Computed values

According to GGA-PBEsol, cubic boron nitride in F-43m, No. 216 (-1.5% biaxial strain parallel to (001)) has a volume of 5.7 Å³/atom. In experiments on unstrained BN (F-43m), the volume is 5.91 Å³/atom (diffraction).
At the GGA-PBE level, tetragonal PdSiGe in I-4m2, No. 119 shows a formation energy of 0.06 eV/atom.
At the GGA-PBE level, hexagonal diamond silicon in P6_3/mmc, No. 194 (+2.25% shear, axes [1-100] and [11-20]) shows a calculated smallest direct gap of 0.920 eV. As measured, unstrained Si (Fd-3m) has a smallest direct gap of 3.5 eV (single crystal, approximate).
According to TASK, stishovite (silica) has a hole mass (harmonic mean over directions) of 1.162 m_e.